DFT results

antimony selenoiodide (SbSeI) in No. 62 | optB86b-vdW | calculated energy band gap 1.27 eV [experimental value: band gap 1.7 eV (powder, diffuse reflectance)]